[PBE] Hf2Cr3Ru in P63/mmc: largest spin moment on one atom = 0.000 μB
[PBE] tetragonal tungsten(VI) oxide (WO3) in No. 129, +1.5% shear, axes [001] and [110]: energy relative to the unstrained cell = 0.569 meV/atom, shear stress = 0.852 GPa
[HSE06] trigonal WSSe in No. 156, cell parameters taken from GeSSe: calculated band gap = 0.00 eV [expt.: WSSe (R3m): optical gap 1.77 eV (film, 1 layer, 295 K, micro-photoluminescence peak)]
[PBEsol] monoclinic Ge2SiN4 in No. 9, +3% equibiaxial strain in (100), other strain components zero: mean in-plane stress, positive in tension = 14.16 GPa
[rev-vdW-DF2] trigonal ordered GeS1.5Se0.5 in No. 156, cell parameters taken from Pt2S3Se: mean distance to the nearest neighbour = 2.498 Å, mean distance from the Ge site to its 6 nearest neighbours = 2.505 Å
[r2SCAN+rVV10] trigonal VWS2Se2 in No. 156, cell parameters taken from TaWS2Se2: net magnetic moment = 0.17 μB per atom
[GW (G₀W₀@PBE)] wurtzite gallium nitride in No. 186, [0001] axis strained uniaxially by -0.5%: calculated smallest direct gap = 3.144 eV [expt.: unstrained GaN (P63mc): band gap 3.39 eV (300 K)]
[PBEsol] cubic perovskite rubidium cadmium fluoride: formation energy = -2.43 eV per atom
[PBE] monoclinic ScNbNi2 in No. 6, +3% axial strain along [001] at fixed cross-section: density of states within about 0.2 eV of the Fermi level = 0.792 states/eV per atom, mean Fermi velocity = 1.946 10⁵ m/s, energy relative to the unstrained cell = 7.288 meV/atom, uniaxial stress, positive in tension = 5.255 GPa
[SevenNet-l3i5 (machine-learned potential)] tetragonal ordered AlSb0.5As0.5 in No. 115: bulk modulus = 58 GPa
[PET-OMAD-S (machine-learned potential)] MgW in Cmmm, +0.75% biaxial strain in the (001) plane: lowest optical phonon at the zone centre (negative if imaginary) = 101.2 cm⁻¹
[GLLB-SC] BaSrTi2O6 in P4/mmm, -1.5% biaxial strain in the (110) plane: hole mass (harmonic mean over directions) = 1.381 m_e